DFT results

Compound; Space group; System; experiment; Method; Result
SrCO3; R3m; -1.5% biaxial strain in the (11-20) plane; unstrained SrCO3 (Pnma): volume 12.84 Å³/atom (diffraction); MACE-MPA-0 (machine-learned potential); V/N 13.4 Å³ per atom
Ga2AlN2Sb; Cm; -; -; GGA-PBEsol; "crystallographic density D_x 5.715 g/cc; avg. NN distance r_NN 2.075 Å; cell parameter a 12.52 Å; b-axis length 3.161 Å; unit-cell parameter c 5.027 Å; β (conventional cell) 112.6 degrees"
Sc4Ir2Pt; R-3m; -; -; BEEF-vdW; V/N 19.2 Å³ per atom
YIrH6; R-3m; -; -; revTPSS; reciprocal of the direction-averaged inverse hole effective mass 0.309 m₀